First-principles data

Gd$_{4}$CBi$_{2}$ (space group I4/mmm) by DFT (r2SCAN) => E$_{form}$ -0.81 eV per atom
Sc$_{2}$TiO$_{2}$S$_{2}$ (space group P6$_{3}$/mmc), start: HSE06 by G0W0@HSE06 => min. E$_{g}$^dir (G0W0, HSE06 start) 1.03 eV, E$_{g}$^dir − E$_{g}$ (HSE06+G0W0) 0.00 eV
NaMgBi (space group Cmc21) by hybrid DFT (HSE06) => computed direct band gap 0.34 eV
FeVO4 (space group Cc) by hybrid DFT (HSE06) => largest atomic magnetic moment 3.94 μ_B, net magnetization 0.00 T, energy by which FM order is favored over the best competing order -109 meV per magnetic atom; vs experimental value: FeVO4 (P-1): ordered moment 4.51 μB (for Fe, the largest of three sites, along the ellipse's major axis, at 2 K, by neutron diffraction)
copper sulfide (Cu$_{2}$S) (space group P2$_{1}$/c) by r2SCAN+rVV10 => magnetic moment per atom 0.00 Bohr magnetons per atom
calcium indium arsenide (Ca$_{3}$In$_{2}$As$_{4}$) (space group Pnnm) by DFT (r2SCAN) => magnetic moment per atom 0.00 Bohr magnetons per atom
LiBO$_{2}$ (space group Pmc2$_{1}$) by DFT (r2SCAN) => magnetic moment per atom 0.00 Bohr magnetons per atom
ordered Fe$_{2}$Ga$_{0.75}$Al$_{0.25}$ (space group Immm) by DFT (r2SCAN) => calculated density 7.61 g/cm³, cohesive energy 4.19 eV per atom, electronic density of states at the Fermi level N(E$_{F}$) 0.608 per eV per atom
clinopyroxene NaMnGe$_{2}$O$_{6}$, element: Na by DFT (r2SCAN) => average Na binding energy 3.56 eV per atom, average voltage for full Na extraction 3.56 V, Na-induced volumetric strain with respect to the empty framework 8.1 %, E$_{hull}$ of the fully Na-depleted phase (that phase excluded from the hull) 123 meV atom⁻¹, V$_{avg}$ for complete Na removal 3.56 V
Sr2CoMoO6 (space group P21/c) by r2SCAN+U => computed energy gap 1.95 eV
Rb$_{4}$Ti$_{4}$Si$_{3}$O$_{16}$ (space group R3m) by DFT (r2SCAN) => calculated density 3.14 g/cm³, E$_{hull}$ (compound itself excluded from the hull) 20 meV atom⁻¹, cohesive energy 5.98 eV per atom
intermetallic NaCaBi (space group Pnma) by r2SCAN+rVV10 => E$_{form}$ -0.84 eV per atom